| Compound | Symmetry | System | measured | Method | Result |
|---|---|---|---|---|---|
| LiO4I | I41/a | - | - | PBEsol | calculated smallest direct gap 1.603 eV |
| AlHO2 | Pa-3 | - | - | PBE | electron effective mass 0.37 electron masses |
| In2PSb | R3m | +0.8% biaxial strain in the (11-20) plane | - | PBEsol | calculated band gap 0.00 eV |
| BrRe3Se2Te2 | - | isolated sheet, +0.5% biaxial strain in its plane | - | PBE | mean distance to the nearest neighbour 2.577 Å; height between the outermost atoms 8.336 Å; shortest distance from Br to its first shell of neighbours 2.533 Å; longest distance from Br to its first shell of neighbours 2.533 Å |
| Mg2ZnO3 | P-3m1 | -1.2% biaxial strain in the (0001) plane | - | rigid-ion Morse (force field) | volume 9.2 Å³ per atom |
| LaO7Ta2Tl | P4/mmm | - | - | HSE06@PBE | calculated band gap 3.81 eV |
| Pb2SSe | P-4m2 | on the lattice of Hg2SeS | unstrained PbS0.5Se0.5 (alloy, Fm-3m): band gap = 0.33 eV (300 K) | PBEsol | calculated band gap 0.00 eV |
| Sn2S3O12 | R-3 | -1% biaxial strain in the (0001) plane | - | rev-vdW-DF2 | strain normal to the (0001) plane 2.791 % |
| Fe3Pt2Re3 | Amm2 | - | - | PET-OMat-S (machine-learned potential) | formation energy -0.08 eV per atom |
| Al2MgS2Se2 | R-3m | - | - | MACE-MPA-0+D3(BJ) (machine-learned potential) | lowest optical phonon at the zone centre (negative if imaginary) 45.04 cm⁻¹ |
| Cd6S3SeTe2 | P3m1 | - | - | Stillinger-Weber (force field) | elastic constant C44 27.17 GPa; Poisson's ratio (Hill average) 0.266; longitudinal speed of sound in a polycrystal 4.050 km/s; transverse speed of sound in a polycrystal 2.287 km/s; elastic Debye temperature 249.1 K |
| GaMgOs2Zn4 | R-3m | - | - | r²SCAN | calculated band gap 0.00 eV |